Co2Mn3O8 (Pmn21) | r2SCAN | ρ 5.29 g/cc | energy above the convex hull of competing phases -7 meV/atom | cohesive energy per atom 5.03 eV/atom; vs lab value: density 5.13 g/cm³ (orthorhombic)
melilite-type MgCa<sub>2</sub>Ge<sub>2</sub>O<sub>7</sub> | r2SCAN | net spin moment 0.0 Bohr magnetons per atom
Co2ZrSn (P4/mmm) | r2SCAN | maximum local moment m<sub>max</sub> 1.48 μ_B | μ<sub>0M</sub> 0.00 T | magnitude of the spin polarization at the Fermi level 0.00 % | energy of the lowest non-ferromagnetic order relative to the ferromagnetic state -27 meV per magnetic atom; vs lab value: Co2ZrSn (Fm-3m): saturation moment per atom 0.45 μB (polycrystal, SQUID magnetometry)
Bi<sub>2</sub>O<sub>2</sub>Se(103) slab (No. 139) | r²SCAN+rVV10 | surface energy per unit area 0.7 J/m^2
PbK<sub>2</sub>O<sub>3</sub> (No. 193) | r2SCAN | bulk modulus B 69 GPa
Ga<sub>2</sub>Co<sub>2</sub>Ge (No. 164) | r2SCAN | elongation of the crystal's equilibrium form 1.11 | flatness of the Wulff polyhedron 1 | percentage of total facet area from the dominant form in the equilibrium morphology 49 % | mean specific surface energy of the Wulff polyhedron 1.468 J/m^2 | formation energy E<sub>f</sub> of 5 nm NPs 0.010 eV/atom | Wulff crystal sphericity 0.92
Cu<sub>3</sub>IrLa<sub>2</sub>(102) slab (No. 69) | r2SCAN | vacuum work function 3.2 eV
SbTe<sub>2</sub> (No. 164) | vdW-DF-cx | volume 31 Å³ per atom